RbSmO2 (R-3m), -1.5% uniaxial strain along [0001]; MACE-MPA-0 (machine-learned potential); volume: 18.5 Å^3/atom [observed: unstrained RbSmO2 (R-3m): volume 18.23 Å³/atom (diffraction)]
L21-AlNi2Ti, +0.8% biaxial strain in the (001) plane; DFT (PBEsol); volume: 12.4 Å^3/atom
PbGeTe6 (P4/mmm), +1.6% biaxial strain in the (110) plane; r2SCAN meta-GGA; volume: 32.1 Å^3/atom
C6H4BCl3N2Se (C2/m), at 3 GPa; PET-OMAD-S+D3(BJ) (machine-learned potential); volume: 11.5 Å^3/atom [observed: C6H4BCl3N2Se (C2/m) at ambient pressure: volume 14.43 Å³/atom (296 K, diffraction)]
PdK2Br6 (R-3); r2SCAN+D3(BJ); volume: 29.3 Å^3/atom
Nb, +1.6% biaxial strain in the (110) plane; GFN1-xTB (tight binding); volume: 19.4 Å^3/atom [observed: unstrained Nb (Im-3m): volume 17.98 Å³/atom (diffraction)]
N2S7 (P-1); rev-vdW-DF2; volume: 20.7 Å^3/atom
CdNaF3 (R3c), +1% uniaxial strain along [11-20]; r2SCAN meta-GGA; volume: 14.2 Å^3/atom
V2N (P4_2/mnm); AM05; volume: 10.4 Å^3/atom
CuInSSe (C2/m); DFT (PBEsol); volume: 21.3 Å^3/atom
Fe5Si (P-62m), +1% biaxial strain in the (0001) plane; r2SCAN meta-GGA (remark: doubtful); volume: 11.9 Å^3/atom
Pd3TiSi5 (Imm2); DFT (PBEsol); volume: 16.0 Å^3/atom
MgYRh2Si2 (P-3m1); HSE06 hybrid DFT; volume: 16.7 Å^3/atom
SnFeLaN (P4/nmm), no spin; r2SCAN meta-GGA; volume: 18.3 Å^3/atom
infinite-layer NiLaO2, +0.8% uniaxial strain along [001]; HISS; volume: 13.2 Å^3/atom
MgLa2Zn3Al4 (P-4m2); DFT (PBEsol); volume: 20.3 Å^3/atom
Zn2SnCd2Te5 (Cm), Cm order with 53% unlike pairs; PET-MAD-S 1.6 (machine-learned potential); volume: 33.8 Å^3/atom
C17H22O5S (P1), at 6 GPa; rVV10; volume: 7.2 Å^3/atom [observed: C17H22O5S (P1) at ambient pressure: volume 9.11 Å³/atom (100 K, diffraction)]
Cd2GeSiAs4 (P1); DFT (PBEsol) (remark: doubtful: two programs disagree under PBEsol); volume: 24.8 Å^3/atom
NaCl; DFT-LDA; volume: 20.4 Å^3/atom [observed: volume 22.19 Å³/atom (diffraction)]
PdK2Br3Cl (Amm2); r2SCAN meta-GGA; volume: 32.7 Å^3/atom
ZnHgMg2S4 (Cm), -3% biaxial strain in the (010) plane; DFT (PBEsol); volume: 21.7 Å^3/atom
PdTe (Fm-3m), +0.5% biaxial strain in the (001) plane; DFT (PBEsol); volume: 21.0 Å^3/atom [observed: unstrained PdTe (P63/mmc): volume 21.17 Å³/atom (diffraction)]
AlCu4 (P2_13), -2% biaxial strain in the (110) plane; EAM (force field); volume: 13.0 Å^3/atom
KBe2F5 (C2), -1% uniaxial strain along [001]; PET-OMAD-S+D3(BJ) (machine-learned potential); volume: 12.6 Å^3/atom
In2GaAl2N5 (I-4m2); mBEEF; volume: 12.5 Å^3/atom
SrMgAg2In2 (P-3m1), +0.5% biaxial strain in the (0001) plane; HSE06 hybrid DFT; volume: 25.4 Å^3/atom
CoTa (Pm-3m); mBEEF (remark: not the ground state); volume: 14.1 Å^3/atom
LiTiRhSn (F-43m); PET-OMat-S (machine-learned potential); volume: 15.6 Å^3/atom
CdK2GeSe3S (Cmc2_1); r2SCAN meta-GGA; volume: 27.1 Å^3/atom
Rh5Cr (P4/mmm), -2.4% uniaxial strain along [100]; MS-B86bl; volume: 13.1 Å^3/atom
MnCaBaO4 (Fmm2); r2SCAN meta-GGA; volume: 13.2 Å^3/atom